Within r2SCAN, V_Ba^{0} in barium titanate (BaTiO3) (Pm, no. 6) (30-atom simulation cell) is found to have a maximum site-projected spin moment of 0.235 Bohr magnetons.

V_P^{0} (site 3 of 5) in indium aluminum phosphide In3Al2P5 (Cm, no. 8) (30-atom simulation cell) was studied in revPBE+D3(BJ), where its maximum site-projected spin moment equals 0.287 Bohr magnetons.

V_Mo^{0} in MoPO5 (P4/n, no. 85) (28-atom simulation cell) was studied in PBEsol (remark: doubtful), where its maximum site-projected spin moment equals 1.332 Bohr magnetons.

Within r2SCAN+rVV10, the titanium niobium oxide TiNbO4 (I-4m2, no. 119) is found to have a maximum site-projected spin moment of 0.470 Bohr magnetons.

The (110) surface of MoNiSi (F-43m) (5.9 Å film) was studied in r2SCAN, where its maximum site-projected spin moment equals 0.001 Bohr magnetons.

Within B3LYP, V_In^{0} in InAlPSb (R3m, no. 160) (28-atom simulation cell) is found to have a maximum site-projected spin moment of 0.325 Bohr magnetons.

Within BLYP, C substituting for N (next to 1 Al and 4 Sc) in ScAl2N3 (P-3m1) (1 in 18) is found to have a maximum site-projected spin moment of 0.360 Bohr magnetons.

Within PBEsol, ilmenite nickel titanate (remark: not the ground state) is found to have a maximum site-projected spin moment of 1.486 Bohr magnetons. In the lab, NiTiO3 (R-3) shows an ordered moment of 2.2 μB (trigonal, for Ni, 4.2 K).

HfMoWTiO8 (Pm, no. 6) was studied in PBEsol (remark: doubtful), where its maximum site-projected spin moment equals 1.076 Bohr magnetons.

manganese(II) oxide (MnO) (R-3m, no. 166) (ε_biaxial = +4.5%, strain plane (0001)) was studied in PBE, where its maximum site-projected spin moment equals 4.080 Bohr magnetons. As measured, unstrained MnO (R-3m) has an ordered moment of 4.61 μB (for Mn, 2 K, neutron powder diffraction).

Li4MnFe3As4O16 (Pm, no. 6) was studied in r2SCAN (remark: not the ground state), where its maximum site-projected spin moment equals 4.183 Bohr magnetons and its energy of mixing ΔE_mix (reference states: LiMnAsO4 and LiFeAsO4, both in space group Pnma) equals 0.822 meV/atom.

Co substituting for Cu in NiCu (P-6m2) (5.56% Co) was studied in PBEsol (remark: doubtful), where its maximum site-projected spin moment equals 1.696 Bohr magnetons.

Within LDA, Zr_Al (site 3 of 3) in gallium aluminum oxide GaAl3O6 (R3, no. 146) (1 of 12 replaced) (remark: doubtful) is found to have a maximum site-projected spin moment of 0.501 Bohr magnetons.

N_O (next to 1 Ti) in PZT 50/50 (Pb2ZrTiO6) (P4mm, no. 99) (16.7% N-doped) was studied in PBEsol (remark: doubtful), where its maximum site-projected spin moment equals 0.540 Bohr magnetons.

dwornikite (H2NiSO5) was studied in PBE, where its maximum site-projected spin moment equals 1.637 Bohr magnetons.

the hafnium cobalt silicide HfCoSi (F-43m, no. 216) was studied in PBEsol, where its maximum site-projected spin moment equals 0.414 Bohr magnetons.